Computed values

Task: estimate the HISS result for RhMnTiGe (space group F-43m, #216) (-1.6% biaxial strain in the (001) plane).
Answer: volume 12.7 Å³ per atom

Q: What does DFT (PBEsol) give for ZrZn2O4 (space group Fd-3m, #227)?
A: The volume is 11.7 Å³ per atom.

Q: What does r2SCAN+SOC give for Si4GeSn3 (space group Pmm2) (-0.8% biaxial strain in the (010) plane)?
A: The volume is 25.2 Å³ per atom.

Task: estimate the DFT (r2SCAN) result for TaAlPb2O6 (space group Fm-3m, #225) (at 1.5 GPa).
Answer: volume 12.0 Å³ per atom

Q: What does DFT (r2SCAN) give for Pt5PdCo2 (space group I4/mmm, #139) (+1.2% uniaxial strain along [001])?
A: The volume is 14.5 Å³ per atom.

Task: estimate the BEEF-vdW result for ZnRu3V2 (space group P4/mmm, #123) (-0.8% uniaxial strain along [001]).
Answer: volume 13.7 Å³ per atom

Q: What does rVV10 give for Bi4As2Se3 (space group P-3m1, #164) (-3% uniaxial strain along [1-100])?
A: The volume is 28.9 Å³ per atom.

Q: What does PET-OMAD-S (machine-learned potential) give for Be2CdZn2S5 (space group R3m) (at 8 GPa)?
A: The volume is 16.6 Å³ per atom.

Task: estimate the DFT (PBEsol) result for Cu3GeN (space group Pm-3m, #221).
Answer: volume 12.2 Å³ per atom

Task: estimate the vdW-DF2 result for Ag2GeS3 (space group Cmc2_1, #36).
Answer: volume 25.3 Å³ per atom
In experiments on it, the volume is 22.06 Å³/atom (diffraction).

Q: What does DFT (r2SCAN) give for AlGaTa2 (space group C2, #5)?
A: The volume is 16.3 Å³ per atom.

Q: What does rVV10 give for VZrSe2Te2 (space group P3m1, #156)?
A: The volume is 26.2 Å³ per atom.

Q: What does r2SCAN+rVV10 give for TlAuMg4 (space group I422, #97)?
A: The volume is 21.9 Å³ per atom.

Q: What does optB86b-vdW give for Sn2TiSe6 (space group C2/m, #12) (-3.6% uniaxial strain along [010])?
A: The volume is 24.7 Å³ per atom.

Task: estimate the HISS result for In2Al2P3Sb (space group R3m) (+2% biaxial strain in the (11-20) plane).
Answer: volume 25.5 Å³ per atom

Q: What does DFT (PBEsol) give for Al2Cu2SeSTe2 (space group C2, #5) (-1.5% uniaxial strain along [010])?
A: The volume is 22.9 Å³ per atom.

Q: What does MACE-MPA-0 (machine-learned potential) give for Ru3Mo (space group P6_3/mmc, #194)?
A: The volume is 14.5 Å³ per atom.

Q: What does PET-OMAD-S (machine-learned potential) give for CdCN2 (space group R-3m)?
A: The volume is 13.1 Å³ per atom.
Experimentally, it has a volume of 13.10 Å³/atom (diffraction).

Task: estimate the DFT (r2SCAN) result for Pd5YTe (space group P4/mmm, #123).
Answer: volume 18.3 Å³ per atom

Task: estimate the hybrid DFT (HSE06) result for NiIr3Si2 (space group P-4m2, #115).
Answer: volume 14.0 Å³ per atom

Q: What does PET-OMAD-S+D3(BJ) (machine-learned potential) give for CdMgS2 (space group P-4m2, #115)?
A: The volume is 22.9 Å³ per atom.

Q: What does DFT (r2SCAN) give for calcium orthostannate (space group Pbam, #55)?
A: The volume is 13.0 Å³ per atom.
In the lab, it shows a volume of 13.02 Å³/atom (diffraction).

Task: estimate the DFT (r2SCAN) result for aluminium oxide (space group P6_3/mmc, #194).
Answer: volume 9.0 Å³ per atom
Experiment gives Al2O3 (R-3c) a volume of 8.47 Å³/atom (300 K, diffraction).

Q: What does PET-OMat-S (machine-learned potential) give for merenskyite (palladium ditelluride) (-0.75% uniaxial strain along [0001])?
A: The volume is 25.3 Å³ per atom.
Experiment gives unstrained PdTe2 (P-3m1) a volume of 23.90 Å³/atom (113 K, diffraction).